With EAM (force field), we obtain for Co<sub>2</sub>PdNi<sub>4</sub> in R-3m a V/N of 11.7 Å^3/atom.
With GGA-PBE, we obtain for W<sub>2</sub>NbC<sub>3</sub> in P-3m1 a V/N of 10.7 Å^3/atom.
Calculations on Pb<sub>2</sub>ZrTiO<sub>6</sub> in Amm2 (+1% axial strain in the [010] direction) with GGA-PBE yield a maximum first-shell Pb–neighbour separation r<sub>max</sub> of 3.041 angstrom and an average lateral strain of -0.723 %.
Calculations on W<sub>2</sub>MoO<sub>9</sub> in Cmmm (+1% biaxial strain parallel to (001)) with GGA-PBEsol yield a unit-cell parameter a of 7.481 angstrom, a b of 12.93 angstrom, a unit cell dimension c of 3.798 angstrom, a density of 5.494 g cm⁻³, an average nearest-neighbor distance of 1.907 angstrom and a smallest first-neighbour distance of oxygen of 1.899 angstrom.
Calculations on EuSnN2 in P3m1 with SevenNet-l3i5 (machine-learned potential) yield an enthalpy of formation of -0.32 eV atom⁻¹.
Calculations on Ag2S in Cmcm (-0.5% biaxial strain in the (001) plane) with r²SCAN yield a V/N of 20.3 Å^3/atom. When unstrained Ag2S (P21/c) is measured, the volume is 18.93 Å³/atom (diffraction).
Calculations on ScAlN<sub>2</sub> in R-3m with GGA-PBE yield a B<sub>0</sub> of 219 GPa.
Calculations on In<sub>2</sub>PAs in P3m1 with GGA-PBE yield a Hill shear modulus of 26.94 GPa, a Hill-averaged Young's modulus of 69.07 GPa, an elastic stiffness c11 of 91.60 GPa, an elastic stiffness c12 of 38.27 GPa, an elastic stiffness c13 of 27.21 GPa and an elastic stiffness c33 of 106.9 GPa.